{"compound": "B2 ZnY", "measured": "a = 3.56 Å (diffraction)", "method": "GGA-PBEsol", "density ρ [g/cm3]": 5.871, "mean NN distance [Å]": 3.049, "lattice parameter a [Å]": 3.521, "average Y-site bond length (8 nearest neighbors) [Å]": 3.049}
{"compound": "NaCl-type HfC", "system": "+1.5% uniaxial strain parallel to [001]", "measured": "unstrained HfC (Fm-3m): density = 12.7 g/cm³ (ceramic, 298 K)", "method": "GGA-PBEsol", "density ρ [g/cm3]": 12.81, "mean NN distance [Å]": 2.298, "shortest C–neighbor distance in the first coordination shell [Å]": 2.298, "longest C–X distance (X = first-shell neighbor) [Å]": 2.338, "strain averaged over the two transverse directions [%]": -0.239}
{"compound": "rocksalt BaS", "system": "under biaxial strain of -1% in the (001) plane", "measured": "unstrained BaS (cubic, Fm-3m): density = 4.3 g/cm³ (293 K)", "method": "GGA-PBEsol", "density ρ [g/cm3]": 4.487, "mean NN distance [Å]": 3.139, "shortest S–neighbor distance in the first coordination shell [Å]": 3.139, "longest S–X distance (X = first-shell neighbor) [Å]": 3.181, "lattice strain Δd/d0 of the (001) planes [%]": 0.323}
{"compound": "BeK4P2", "space_group": "No. 166", "measured": "a = 5.588, c = 25.132 Å (structure determination)", "method": "GGA-PBEsol", "density ρ [g/cm3]": 1.720, "mean NN distance [Å]": 2.720, "lattice parameter a [Å]": 5.513, "unit-cell parameter c [Å]": 25.01, "average Be-site bond length (2 nearest neighbors) [Å]": 1.990}
{"compound": "NiRuTiSi2", "space_group": "No. 119", "method": "GGA-PBEsol", "density ρ [g/cm3]": 6.395, "mean NN distance [Å]": 2.398, "lattice parameter a [Å]": 3.727, "unit-cell parameter c [Å]": 9.863, "average Ti-site bond length (16 nearest neighbors) [Å]": 2.980}
{"compound": "L12 Pt3Ag", "space_group": "No. 221", "measured": "a = 3.89 Å (L1_2)", "method": "GGA-PBEsol", "density ρ [g/cm3]": 18.84, "mean NN distance [Å]": 2.785, "lattice parameter a [Å]": 3.939, "average distance from Pt to its 12 nearest neighbors [Å]": 2.785, "average distance from Ag to its 12 nearest neighbors [Å]": 2.785}
{"compound": "CuRh", "space_group": "P4/mmm", "method": "GGA-PBEsol", "density ρ [g/cm3]": 10.96, "mean NN distance [Å]": 2.603, "average distance from Rh to its 12 nearest neighbors [Å]": 2.613, "average distance from Cu to its 12 nearest neighbors [Å]": 2.613}
{"compound": "Ag2SiO3", "space_group": "Cmcm", "measured": "Ag2SiO3 (orthorhombic, P212121): density = 6070 kg/m³", "method": "GGA-PBEsol", "density ρ [g/cm3]": 5.685, "mean NN distance [Å]": 1.805, "lattice parameter a [Å]": 9.149, "lattice constant b [Å]": 6.787, "unit-cell parameter c [Å]": 5.491, "average Ag-site bond length (4 nearest neighbors) [Å]": 2.440}
{"compound": "Ga4P3As", "space_group": "No. 160", "method": "GGA-PBEsol", "density ρ [g/cm3]": 4.479, "mean NN distance [Å]": 2.363, "lattice parameter a [Å]": 3.883, "unit-cell parameter c [Å]": 38.05, "average Ga-site bond length (4 nearest neighbors) [Å]": 2.378}
{"compound": "layered RhLiO2", "measured": "a = 3.02, c = 14.3 Å (CsCl2I type)", "method": "r²SCAN", "density ρ [g/cm3]": 6.273, "mean NN distance [Å]": 2.088, "lattice parameter a [Å]": 3.042, "unit-cell parameter c [Å]": 14.05, "average Li-site bond length (6 nearest neighbors) [Å]": 2.161}
{"compound": "cubic BAs", "system": "+2.4% uniaxial strain parallel to [001]", "measured": "unstrained BAs (F-43m): density = 5.22 g/cm³", "method": "GGA-PBEsol", "density ρ [g/cm3]": 5.175, "mean NN distance [Å]": 2.075, "shortest As–neighbor distance in the first coordination shell [Å]": 2.075, "longest As–X distance (X = first-shell neighbor) [Å]": 2.075, "strain averaged over the two transverse directions [%]": -0.453}
{"compound": "PdBa", "space_group": "No. 63", "method": "GGA-PBEsol", "density ρ [g/cm3]": 7.010, "mean NN distance [Å]": 3.020, "lattice constant b [Å]": 11.55, "unit-cell parameter c [Å]": 4.595, "average Ba-site bond length (7 nearest neighbors) [Å]": 3.275}